Computed values

With DFT-HSE06, we obtain for mercury(II) selenide (space group P4<sub>3</sub>, #78) a theoretical minimum direct energy gap of 2.41 eV. Experiment gives HgSe (F-43m) a band gap of 0.0 eV (zero-gap material).
Calculations on Mn<sub>3</sub>Fe<sub>3</sub>BP<sub>2</sub> (space group P-62m, #189) with a learned potential, on a structure that the potential relaxed and DFT didn't yield an equilibrium volume V<sub>0</sub> from ML force field relaxation only (no DFT relaxation) of 10.79 A^3/atom, a MLIP formation energy (MLIP-relaxed structure, no DFT relaxation) of -0.453 eV per atom and a MLP-predicted formation energy with respect to competing phases for a structure relaxed by the MLP only, without DFT of 14 meV/atom.
Calculations on ScCo<sub>2</sub> (space group P6<sub>3</sub>/mmc, #194) with DFT-r2SCAN yield a ρ<sub>calc</sub> of 6.55 g cm⁻³, an energy above the lowest-energy combination of other phases of -45 meV/atom, a crystal binding energy relative to isolated atoms of 4.76 eV per atom and a N(E<sub>F</sub>) of 0.83 per eV per atom.
Calculations on LiCuTe (space group F-43m) with the RPA on the volume (on PBEsol's orbitals) yield a V<sub>0</sub> (RPA) of 18.93 A^3/atom.
With r²SCAN+rVV10, we obtain for CsYMgTe2S (space group Cmcm) a heat of formation of -1.6 eV per atom.
Calculations on anhydrous beryllium sulfate (space group P-43n, #218) with DFT-r2SCAN yield a net spin moment of 0.0 μB per atom.
Calculations on osmium(IV) oxide (space group Pbcn, #60) with DFT-r2SCAN yield a ρ<sub>calc</sub> of 11.90 g cm⁻³, an energy above the lowest-energy combination of other phases of 34 meV/atom, a crystal binding energy relative to isolated atoms of 5.61 eV per atom and a N(E<sub>F</sub>) of 0.37 per eV per atom. In the lab, OsO2 (P42/mnm) shows a cohesive energy of 5.47 eV per atom (heats of formation). In the lab, OsO2 (rutile, P42/mnm) shows a density of 11.4 g/cm³.
With DFT-PBE, we obtain for manganese sulphate (space group Cc, #9) a mean atomic volume of 18 A^3/atom. Measurements on MnSO4 (Cmcm) find a volume of 12.09 Å³/atom (diffraction).
Calculations on TiNbS<sub>2</sub> (space group Imm2, #44) (NSP calculation) with DFT-r2SCAN yield a heat of formation of -1.4 eV per atom.
Calculations on Cs3LiSn4 (space group P-1) with DFT-HSE06 yield a theoretical electronic band gap of 1.4 eV.
Calculations on tristrontium uranate (space group P2<sub>1</sub>/c, #14) with DFT-PBE yield a theoretical electronic band gap of 2.2 eV.
Calculations on thallous selenate (space group P-3m1, #164) with r²SCAN+rVV10 yield a G of 8 GPa and an elastic modulus of 22 GPa.